First-principles data

rev-vdW-DF2 gives PbSnSeS (#129) a net magnetic moment μ of 0.00 μ_B/atom.
r2SCAN+rVV10 gives sodium iodide (#194) a volume of 39.9 Å^3/atom. Experimentally, NaI (Fm-3m) has a volume of 33.90 Å³/atom (diffraction).
DFT-r2SCAN gives Cr₂Se₂S (#12) an electron density-of-states effective mass of 2.79 m_e, a lightest principal electron mass of 0.21 m_e, a heaviest principal electron mass of 21.04 m_e, a vertical energy gap from the conduction band edge to the next band up of 0.48 eV, a hole density-of-states effective mass of 0.80 m_e and a lowest hole effective mass in any crystal direction of 0.30 m_e.
DFT-PBEsol gives the Na-Ga compound NaGa₂ (#74) a heat of formation of -0.15 eV per atom.
DFT-r2SCAN gives Nb₃B₄ (niobium boride) (#71) a r2SCAN square-wire resistivity ρ (w = 8 nm, T = 300 K) of 18.5 μΩ cm.
DFT-r2SCAN predicts that Cd2B5O9I·H2O (P1) has a mass density of 4.44 g/cm³, an E_compound − E_competing phases of 32 meV per atom and a cohesive energy of 5.40 eV per atom.
DFT-r2SCAN gives Cu2ZnSiSe4 (I-42m) a mass density of 5.27 g/cm³, an E_compound − E_competing phases of 6 meV per atom and a cohesive energy of 3.49 eV per atom. Measurements on Cu2ZnSiSe4 (orthorhombic, Pmn21) find a density of 5.25 g/cm³ (calculated from lattice parameters).
DFT-HSE06 gives PbHgSiS₄ (#82) a net magnetic moment μ of 0.00 μ_B/atom.
DFT-r2SCAN predicts that zinc gallium oxide (#55) has an average electron effective mass of 0.25 m_e.
r2SCAN+rVV10 gives gamma-tellurium(IV) oxide a volume of 15.9 Å^3/atom. Measurements on TeO2 (P212121) find a volume of 15.23 Å³/atom (diffraction).
DFT-r2SCAN gives HgGe(BO₃)₂ (#148) an electron density-of-states effective mass of 0.50 m_e, a lightest principal electron mass of 0.44 m_e, a heaviest principal electron mass of 0.70 m_e, a vertical energy gap from the conduction band edge to the next band up of 3.36 eV, a hole density-of-states effective mass of 6.84 m_e and a lowest hole effective mass in any crystal direction of 1.56 m_e.
r2SCAN+rVV10 predicts that Cs₂PdSb₂ (cesium palladium antimonide) (#63) has a net magnetic moment μ of 0.00 μ_B/atom.
DFT-r2SCAN predicts that gallia (#1) has a theoretical minimum direct band gap of 2.93 eV. Experimentally, Ga2O3 (β, C2/m) has a smallest direct gap of 4.9 eV (ARPES).
DFT-r2SCAN predicts that Ti₅Tc₂C₄ (titanium technetium carbide) (#139) has a volume of 11.6 Å^3/atom.
DFT-r2SCAN predicts that CsCaTaO₄ (cesium calcium tantalum oxide) (#148) has a net magnetic moment μ of 0.00 μ_B/atom.
DFT-HSE06 predicts that potassium metaaluminate (#92) has a theoretical minimum direct band gap of 5.64 eV.
DFT-r2SCAN gives Co₃Sn₂Si (cobalt tin silicide) (#191) a net magnetic moment μ of 0.00 μ_B/atom.
r2SCAN+rVV10 gives InTa₂S₄ (indium tantalum sulfide) (#25) a heat of formation of -1.09 eV per atom.
DFT-r2SCAN predicts that Ba₂ZnSe₃ (barium zinc selenide) (#62) has a volume of 30.1 Å^3/atom.
DFT-r2SCAN gives Ba₃CaMoO₇ (barium calcium molybdenum oxide) (#11) an E_compound − E_competing phases of -2 meV per atom.
DFT-r2SCAN predicts that the Ru-Hg compound RuHg₃ (#221) has a heat of formation of 0.41 eV per atom.
r2SCAN+rVV10 gives In₄Te₄SeS (#7) a volume of 33.4 Å^3/atom.
DFT-r2SCAN predicts that RbZn(CO3)F (P-6) has a theoretical minimum direct band gap of 5.95 eV.
r2SCAN+rVV10 predicts that B₂OS₂ (#63) has a net magnetic moment μ of 0.00 μ_B/atom.